Compound  Space group  System  lab value  Method  Result
YCuW2O8  P-1  -  -  GW (G0W0 from r2SCAN)  calculated lowest direct band-gap energy E_dir 2.720 eV
fcc Ar  Fm-3m  pressurized to 8 GPa  Ar (Fm-3m) at ambient pressure: band gap 14.15 eV  HSE06+D3  calculated lowest direct band-gap energy E_dir 11.28 eV
La1 Li1 O2  P4/nmm  at the lattice parameters of LiYO2  -  DFT-HSE06  calculated lowest direct band-gap energy E_dir 2.314 eV
Ag3 S1 Se3 V1  R3m  -  -  DFT-PBEsol  calculated lowest direct band-gap energy E_dir 0.857 eV
Br3 Cs1 Pb1  P4/mbm  uniaxial strain ∥ [100]: -1%  -  rSCAN  calculated lowest direct band-gap energy E_dir 2.224 eV
KCuSe  P4/nmm  -  -  CAM-B3LYP  calculated lowest direct band-gap energy E_dir 4.140 eV
B1 Ga3 P4  I-42m  pressurized to 3 GPa  -  DFT-r2SCAN  calculated lowest direct band-gap energy E_dir 1.482 eV
Hg2 Mg1 Te4 Zn1  P-4m2  -  -  DFT-HSE06  calculated lowest direct band-gap energy E_dir 1.126 eV; hole effective mass (harmonic mean over directions) 0.190 mₑ